Simulation summary

NaTi2O3 (space group P-3m1) | SevenNet-l3i5 (machine-learned potential) | formation energy: -2.45 eV atom⁻¹
AgAuYTlO4 (space group P-6m2), 2/2 SL | BLYP (remark: doubtful: it includes the strain energy of another functional's geometry) | formation energy: -1.41 eV atom⁻¹
orthorhombic PdSi | rSCAN (remark: doubtful: it includes the strain energy of another functional's geometry) | formation energy: -0.49 eV atom⁻¹ [experiment: formation enthalpy = -57.8 kJ/mol]
HfZrCN (space group P3m1) | SCAN (remark: doubtful: it includes the strain energy of another functional's geometry) | formation energy: -1.39 eV atom⁻¹
ordered Sc0.5Al0.5BN2 (space group P3m1), 1/1 SL | PBE (remark: doubtful: it includes the strain energy of another functional's geometry) | formation energy: -0.98 eV atom⁻¹
MnCuCdAl (space group P4mm) | PBEsol | formation energy: -0.03 eV atom⁻¹
CrB-type NiB | rSCAN (remark: doubtful: it includes the strain energy of another functional's geometry) | formation energy: -0.24 eV atom⁻¹ [experiment: formation enthalpy = -46 kJ/mol (quoted from thermochemical reference data)]
ordered Si0.75Sn0.25 (space group P3m1) | rVV10 (remark: doubtful: it includes the strain energy of another functional's geometry) | formation energy: 0.17 eV atom⁻¹